chromium trichloride, sheet, +3% in-plane biaxial strain by LDA => electron affinity 5.2 eV
Cs4CdNi3F12 in No. 166 by r²SCAN => largest spin moment on one atom 1.760 μB
calcite-type aluminum orthoborate, biaxially strained by +3% in the (0001) plane by vdW-DF-C09 => energy relative to the unstrained cell 25.07 meV/atom, mean in-plane stress, positive in tension 15.75 GPa
TiRu2Al in No. 123, under uniaxial strain of +3% in the [001] direction by r2SCAN+D3(BJ) => lowest optical phonon at the zone centre (negative if imaginary) 159.0 cm⁻¹
EuCo2Al9 in No. 191 by PBE+U => largest spin moment on one atom 6.740 μB
Ni3Al in Pm-3m, on the lattice of Pt3Al by PBEsol => net magnetic moment 0.2 μB per atom [measured: unstrained Ni3Al (L12, Pm-3m): saturation moment per atom 0.0575 μB]
Sn5Si3 in No. 215 by PBEsol => lowest optical phonon at the zone centre (negative if imaginary) 48.76 cm⁻¹
alpha-quartz SiO2 in P3221 by LAK (remark: doubtful: it includes the strain energy of another functional's geometry) => energy relative to the Ima2 structure -30.21 meV/atom
Na4Mg2SeS3 in No. 42, under uniaxial strain of +4.5% in the [010] direction, other dimensions fixed by PBE0@PBE => computed smallest direct gap 4.128 eV
In6P5N in No. 157 by GFN1-xTB (tight binding) => elastic constant C44 19.76 GPa, Poisson's ratio (Hill average) 0.334, Vickers hardness (empirical estimate) 3.759 GPa, longitudinal speed of sound in a polycrystal 4.580 km/s, transverse speed of sound in a polycrystal 2.287 km/s, elastic Debye temperature 261.5 K
Co5Cu in No. 164 by RPBE => net magnetic moment 1.4 μB per atom
InB5N3P3 in No. 38 by PET-OMat-S+D3(BJ) (machine-learned potential) => formation energy 0.1 eV per atom
Bi4SeTe5 in No. 8, at 4 GPa by r2SCAN+D3(BJ) => volume 30 Å³ per atom
WZ aluminum arsenide by PBEsol => volume 23 Å³ per atom [measured: AlAs (F-43m): volume 22.67 Å³/atom (diffraction)]
BaCaZr2O6 in No. 123, at 4 GPa by PBE => lattice constant a 4.142 Å, lattice constant c 8.278 Å, density 5.331 g/cm³, mean distance to the nearest neighbour 2.226 Å, shortest distance from O to its first shell of neighbours 2.023 Å, longest distance from O to its first shell of neighbours 2.116 Å
Mg2PtLi in No. 194, using the Mg2PtPb cell parameters by LDA => density of states within about 0.2 eV of the Fermi level 0.401 states/eV per atom
Pt2Pd3Ge2Sn3 in No. 156 by PET-OMat-S (machine-learned potential) => formation energy -0.2 eV per atom
V11FeB8 in No. 10 by PBE => formation energy -0.7 eV per atom
ZnSnO2 in P4mm by LDA (remark: doubtful: it includes the strain energy of another functional's geometry) => formation energy -1.3 eV per atom
RuCoNi2Si8 in No. 10 by LAK => computed band gap 0.0 eV
In2GaAlS6 in No. 146 by PBE => mean electron effective mass 0.11 electron masses
t-hafnia, biaxially strained by +1.5% in the (001) plane by PBEsol => volume 11 Å³ per atom [measured: unstrained HfO2 (P21/c): volume 11.53 Å³/atom (diffraction)]
YScGaN3 in No. 156 by GW (G₀W₀@LDA) => computed smallest direct gap 2.813 eV
w-boron nitride by PBE0 => computed smallest direct gap 10.73 eV [measured: BN (hexagonal (layered), P63/mmc): smallest direct gap 6.42 eV (film, 300 K, photocurrent excitation spectroscopy)]